Computed values

r²SCAN predicts that BaCuTeF in P4/nmm has a volume per atom of 23.0 Å^3/atom. GGA-PBEsol predicts that hafnium boride (Hf$_3$B$_4$) in Immm has a volume per atom of 11.4 Å^3/atom. r²SCAN+U+rVV10 predicts that lanthanum tin oxide (La$_4$SnO$_8$) in C2/m has a volume per atom of 16.9 Å^3/atom. r²SCAN predicts that CaLaNi17 in R3m has a volume per atom of 12.6 Å^3/atom. r²SCAN+D4 gives NbIrMoS7 in C2/m (no spin) a volume per atom of 18.4 Å^3/atom. r²SCAN predicts that intermetallic SmLu$_3$ in P6$_3$/mmc has a volume per atom of 30.7 Å^3/atom. r²SCAN predicts that intermetallic ZrTiAg in I4mm has a volume per atom of 19.1 Å^3/atom. r²SCAN predicts that hafnium telluride (Hf$_5$Te) in C2/m has a volume per atom of 22.2 Å^3/atom. r²SCAN+rVV10 gives intermetallic CaScBi in I4/mmm a volume per atom of 28.6 Å^3/atom. r²SCAN predicts that Sc4Ni2Hg5 in P2/m has a volume per atom of 19.6 Å^3/atom. r²SCAN+rVV10 gives calcium tungsten oxide (CaWO$_4$) in I4$_1$/a a volume per atom of 12.8 Å^3/atom. In experiments on it, the volume is 13.02 Å³/atom (298 K, diffraction). r²SCAN gives AcMg4Ga2 in Cmmm a volume per atom of 23.8 Å^3/atom.